Q: What does PBEsol+D3 give for C$_4$H$_4$Cl$_2$ [#2] (1.5 GPa)?
A: The CBM effective mass is 1.12 m0.

Q: What does r2SCAN+rVV10 give for MnTe$_2$ [#164]?
A: The atomic volume is 26.4 Å^3/atom.
As measured, MnTe2 (Pa-3) has a volume of 27.89 Å³/atom (diffraction).

Task: estimate the optB88-vdW result for C26H26S2 [P-1] (at 3 GPa) (remark: doubtful).
Answer: CBM effective mass 2.43 m0

Q: What does DFT-LDA give for MnFeSn [#62] (remark: doubtful: it includes the strain energy of another functional's geometry)?
A: The heat of formation is 0.22 eV atom⁻¹.